rutile CoF₂ by r²SCAN → local spin moment on Co 2.60 Bohr magnetons [observed: ordered moment 2.57 μB (for Co, at a low temperature)]
TiRh (P4/mmm) by DFT-LDA → formation energy -0.7 eV/atom [observed: TiRh (phase not stated): formation enthalpy -143 kJ/mol (calorimetry at 1400 K, high-temperature mixing calorimetry)]